{"formula": "L12 Pd3Fe", "sg": "Pm-3m", "xc": "WC", "mean density of states in a window of roughly ±0.2 eV centred on E_F [states/eV per atom]": 0.873, "mean magnitude of the group velocity on the Fermi surface [10⁵ m/s]": 3.005, "spin polarization ratio near the Fermi energy [%]": -45.09, "highest spin magnetic moment among all atomic sites [μB]": 3.323, "measured": "ordered moment 2.73 μB (ordered AuCu3 type, for Fe)"}
{"formula": "TiSe2", "case": "sheet, ε_biax = -1.2% in plane", "xc": "DFT-PBE", "E_vac − E_F [eV]": 5.33}
{"formula": "ordered ZnS0.8Se0.2", "sg": "R3m, #160", "xc": "MACE-MPA-0 (machine-learned potential)", "lowest optical phonon frequency at Γ (imaginary shown as negative) [cm^-1]": 43.28}
{"formula": "ZnAl6SiN8", "sg": "Pm, #6", "xc": "DFT-PBE", "lowest optical phonon frequency at Γ (imaginary shown as negative) [cm^-1]": 166.2, "orientationally averaged electronic relative permittivity ε_r,∞": 4.744}
{"formula": "ordered Ge0.5Si0.5O2", "sg": "Cmmm, #65", "case": "(001)-plane biaxial strain: -1.5%", "xc": "DFT-PBE", "strain energy [meV/atom]": 5.020, "average in-plane normal stress (+ tensile, − compressive) [GPa]": -6.225}
{"formula": "Mn3CuV2O9", "sg": "P3c1, #158", "xc": "DFT-r2SCAN", "highest spin magnetic moment among all atomic sites [μB]": 4.410}
{"formula": "1T-PtSe2", "sg": "P-3m1, #164", "case": "at 1 GPa", "xc": "vdW-DF-cx", "mean density of states in a window of roughly ±0.2 eV centred on E_F [states/eV per atom]": 0.247}
{"formula": "WO3", "sg": "Pm-3m", "case": "+2% uniaxial strain along [001]", "xc": "DFT-PBEsol", "volume [Å³ per atom]": 14.0, "measured": "unstrained WO3 (P21/c): volume 13.22 Å³/atom (diffraction)"}
{"formula": "B6N5Sb", "sg": "Cm", "xc": "TPSS", "mean density of states in a window of roughly ±0.4 eV centred on E_F [states/eV per atom]": 0.077}
{"formula": "GaB7N8", "sg": "Imm2, #44", "xc": "GFN1-xTB (tight binding)", "volume [Å³ per atom]": 10.5}
{"formula": "Ru2Ge3", "sg": "P-4c2", "case": "+1.5% biaxial strain in the (001) plane, other dimensions held", "xc": "HSE06@PBE", "calculated band gap E_g [eV]": 0.75, "measured": "unstrained Ru2Ge3 (high-temperature, P-4c2): band gap 0.34 eV (thermal gap)"}
{"formula": "In3Al2As5", "sg": "R3m", "xc": "HSE03", "calculated E_g^dir [eV]": 0.740}
{"formula": "RuCo4Ni2", "sg": "Cm", "xc": "DFT (LDA)", "remark": "doubtful: it includes the strain energy of another functional's geometry", "formation energy from the elements [eV atom⁻¹]": 0.09}
{"formula": "ordered Mg0.625Cd0.375S", "sg": "P-4, #81", "case": "+0.5% uniaxial strain parallel to [100]", "xc": "SevenNet-0 (machine-learned potential)", "strain energy [meV/atom]": 0.060, "axial stress under uniaxial loading (tensile positive) [GPa]": 0.158}
{"formula": "MnNbO4", "sg": "P2/c, #13", "xc": "CHGNet 0.3.0 (machine-learned potential)", "remark": "not the ground state; without LO-TO splitting", "top zone-centre optical mode [cm^-1]": 700}
{"formula": "GaAlAsSb", "sg": "R3m, #160", "case": "(10-10)-plane biaxial strain: +1%", "xc": "DFT-PBEsol", "volume [Å³ per atom]": 26.1}
{"formula": "Li2TaNbO6", "sg": "R3, #146", "case": "under +2.25% shear between [11-20] and [0001]", "xc": "DFT-PBE", "direction-averaged hole mass m_h (harmonic mean) [m0]": 2.000, "strain energy [meV/atom]": 1.105, "τ [GPa]": 1.459}
{"formula": "Na6GaAlF12", "sg": "R-3m", "xc": "PET-MAD-S 1.6 (machine-learned potential)", "remark": "without LO-TO splitting", "top zone-centre optical mode [cm^-1]": 679}
{"formula": "ferroelectric LiNbO3", "sg": "R3c", "case": "+2% uniaxial strain along [11-20]", "xc": "DFT-PBEsol", "remark": "doubtful", "direction-averaged hole mass m_h (harmonic mean) [m0]": 1.957}
{"formula": "TiMoCo", "sg": "Ima2", "case": "-1.2% biaxial strain in the (100) plane", "xc": "r2SCAN+rVV10", "volume [Å³ per atom]": 13.7}
{"formula": "SnC", "sg": "P63mc, #186", "case": "+3% uniaxial strain parallel to [1-100]", "xc": "DFT-PBEsol", "average transverse strain [%]": -0.605}
{"formula": "HfSSe", "case": "sheet, using the PtSSe cell parameters", "xc": "DFT-PBEsol", "EA [eV]": 5.11}
{"formula": "FeNiB", "sg": "Ima2, #46", "case": "(001)-plane biaxial strain: +3.6%", "xc": "DFT-PBEsol", "mean density of states in a window of roughly ±0.2 eV centred on E_F [states/eV per atom]": 0.758, "spin polarization ratio near the Fermi energy [%]": -34.23, "highest spin magnetic moment among all atomic sites [μB]": 1.927, "average in-plane normal stress (+ tensile, − compressive) [GPa]": 12.64}
{"formula": "CaCo4O8", "sg": "R-3m, #166", "case": "-1% uniaxial strain parallel to [0001]", "xc": "DFT-PBEsol", "volume [Å³ per atom]": 11.1}